{"formula": "MnCrGa2", "sg": "Fm-3m", "xc": "BLYP", "calculated energy band gap [eV]": 0.00}
{"formula": "cubic rubidium hexaiodostannate(IV)", "case": "-2.4% biaxial strain in the (001) plane", "xc": "PET-MAD-S 1.6 (machine-learned potential)", "total energy per atom referenced to zero strain [meV per atom]": 2.508, "average in-plane stress (tensile positive) [GPa]": -0.450}
{"formula": "Sn2CdO3", "sg": "Cmme", "case": "on the lattice of Sn2ZnO3", "xc": "LDA", "electronic density of states near the Fermi level (within about 0.4 eV) [states/eV per atom]": 0.183}
{"formula": "tetragonal RbAlH4", "sg": "I-4m2", "xc": "B3LYP", "calculated minimum vertical band gap [eV]": 5.866}
{"formula": "CrSe2", "sg": "Fd-3m", "xc": "MACE-MPA-0 (machine-learned potential)", "remark": "doubtful: it includes the strain energy of another functional's geometry", "formation energy from the elements [eV atom⁻¹]": -0.43}
{"formula": "tetragonal niobium monophosphide", "sg": "I41md", "xc": "LDA", "atomic volume [Å^3/atom]": 15.4}
{"formula": "cubic Tl3VSe4", "sg": "I-43m", "case": "-4.5% biaxial strain in the (001) plane, other dimensions held", "xc": "PBEsol", "average nearest-neighbor distance [Å]": 2.554, "minimum first-shell coordination distance d_min of Se [Å]": 2.267, "longest Se–neighbour distance in the first coordination sphere [Å]": 2.267}
{"formula": "rock-salt rubidium chloride", "sg": "Fm-3m", "xc": "LDA", "atomic volume [Å^3/atom]": 32.4, "observed": "volume 35.60 Å³/atom (diffraction)"}
{"formula": "tetragonal Ba2CoNbO6", "sg": "P4/mmm", "xc": "PBE", "formation energy from the elements [eV atom⁻¹]": -2.38}
{"formula": "ferruccite (sodium fluoborate)", "case": "+1% biaxial strain in the (100) plane", "xc": "PBEsol", "total energy per atom referenced to zero strain [meV per atom]": 0.209, "average in-plane stress (tensile positive) [GPa]": 0.550}
{"formula": "Al3Ga4As7", "sg": "R3m", "xc": "LDA", "calculated energy band gap [eV]": 0.81}
{"formula": "orthorhombic IrRuGe2", "sg": "Pmc21", "xc": "PET-OMAD-S (machine-learned potential)", "atomic volume [Å^3/atom]": 14.7}
{"formula": "rhombohedral MgScAlO4", "sg": "R3m", "case": "+1.6% uniaxial strain along [11-20]", "xc": "PBE", "atomic volume [Å^3/atom]": 11.2}
{"formula": "orthorhombic Al2PAs", "sg": "Pmn21", "xc": "r²SCAN+rVV10", "remark": "doubtful", "CBM effective mass [m₀]": 0.32}
{"formula": "tetragonal Mg2ZrTiO6", "sg": "I4mm", "xc": "PBEsol", "calculated energy band gap [eV]": 2.85}
{"formula": "anatase hafnium dioxide", "xc": "PBE", "remark": "without LO-TO splitting", "top zone-centre optical mode [cm⁻¹]": 636, "observed": "HfO2 (monoclinic, P21/c): highest zone-centre phonon 774 cm⁻¹ (highest Raman-active mode, Raman spectroscopy)"}
{"formula": "rhombohedral La2ScAlO6", "sg": "R-3", "xc": "rSCAN", "atomic volume [Å^3/atom]": 12.0}
{"formula": "rhombohedral yttrium monoaluminate", "sg": "R32", "xc": "PBEsol", "bulk elastic modulus [GPa]": 182, "observed": "YAlO3 (GdFeO3-type perovskite, Pnma): bulk modulus 192 GPa (isothermal, from high-pressure compression)"}
{"formula": "rock-salt lithium hydride", "case": "-2% biaxial strain in the (001) plane", "xc": "GW (G₀W₀@PBE)", "calculated minimum vertical band gap [eV]": 4.710}
{"formula": "Tl3NbSe4", "sg": "I-43m", "xc": "PBE", "CBM effective mass [m₀]": 1.21}
{"formula": "tetragonal MnFe2Ni9", "sg": "P4/mmm", "xc": "PBEsol", "electronic density of states near the Fermi level (within about 0.4 eV) [states/eV per atom]": 0.845, "spin polarization near the Fermi level [%]": -34.01, "maximum local spin moment [μ_B]": 3.219}
{"formula": "monoclinic Na2VMoO4", "sg": "C2/m", "xc": "PBEsol", "remark": "doubtful", "a-axis lattice constant [Å]": 11.44, "b-axis lattice constant [Å]": 2.875, "unit-cell edge length c [Å]": 4.972, "ρ [g/cc]": 5.268, "average nearest-neighbor distance [Å]": 2.109, "conventional unit cell angle β [deg]": 98.09}
{"formula": "tetragonal Fe2CoZn", "sg": "P4/mmm", "xc": "revPBE", "electronic density of states near the Fermi level (within about 0.2 eV) [states/eV per atom]": 0.544, "mean carrier speed at the Fermi energy [10⁵ m/s]": 3.518, "spin polarization near the Fermi level [%]": -59.02, "maximum local spin moment [μ_B]": 2.571}
{"formula": "orthorhombic MnFeNi2", "sg": "Pmmm", "case": "-3.6% biaxial strain in the (001) plane", "xc": "PBEsol", "magnetization M [μ_B/atom]": 0.00}